DFT results

Compound, Space group, Theory, Volume [Å³ per atom], experimental value
Nb4VSe8 (niobium vanadium selenide), P6_3/mmc, PET-OMat-S (machine-learned potential), 20.9, -
nickel, Im-3m, CHGNet 0.3.0 (machine-learned potential), 10.8, Ni (Fm-3m): volume 10.94 Å³/atom (diffraction)